Simulation summary

HfMoS₂Te₂ in #156, +1.6% biaxial strain in the (0001) plane, other dimensions held
functional: SCAN
density of states within about 0.2 eV of the Fermi level: 0.298 states/eV per atom

LaRu₃Si₂ in #191, -1% biaxial strain in the (10-10) plane
functional: GGA-PBE
density of states within about 0.2 eV of the Fermi level: 0.864 states/eV per atom

SnO, sheet, +3% uniaxial strain along a shortest lattice vector, other dimensions held
functional: LDA (VWN)
remark: doubtful
hole mass (harmonic mean over directions): 4.944 m_e

S₃SeZn₄ in #156
functional: GGA-PBEsol
calculated band gap: 1.59 eV

InNaSe in #123
functional: r²SCAN
mean Fermi velocity: 6.491 10⁵ m/s

AlGaIn₂O₆ in #8
functional: SCAN
calculated band gap: 2.09 eV

collapsed tetragonal CaFe2As2 in I4/mmm, -1.6% biaxial strain in the (110) plane
functional: GGA-PBEsol
calculated band gap: 0.00 eV

α-titanium in #194, -2.4% biaxial strain in the (0001) plane
functional: GGA-PBE
lowest optical phonon at the zone centre (negative if imaginary): 124.3 cm⁻¹

F₄FeNi in #65
functional: GGA-PBEsol
magnetic moment: 0.38 μB/atom

Ge₃N₈Si₃ in #6, +2.25% biaxial strain in the (001) plane
functional: revPBE
electron effective mass: 0.41 m_e

ditantalum pentoxide in #59
functional: GGA-PBEsol
remark: doubtful: it includes the strain energy of another functional's geometry
formation energy: -2.90 eV/atom
measured: Ta2O5 (phase not stated): formation enthalpy -489 kcal/mol (298 K)

C₅Ge₃Si₄Sn₄ in #6, -0.75% biaxial strain in the (100) plane
functional: r²SCAN
density of states within about 0.4 eV of the Fermi level: 0.121 states/eV per atom
energy relative to the unstrained cell: 1.395 meV/atom
mean in-plane stress, positive in tension: -1.813 GPa

NbO₆Zr₂ in #71
functional: SevenNet-l3i5 (machine-learned potential)
volume: 11.2 Å³/atom

AsMnS in #62
functional: GGA-PBE
remark: not the ground state
density of states within about 0.4 eV of the Fermi level: 0.418 states/eV per atom
spin polarisation near the Fermi level: 19.76 %
largest spin moment on one atom: 3.701 μB

CsCl-type RhTi
functional: SCAN
volume: 14.7 Å³/atom
measured: RhTi (P4/mmm): volume 14.95 Å³/atom (diffraction)

I₂Li₄Se₂Sr in #123
functional: GGA-PBE
calculated band gap: 2.10 eV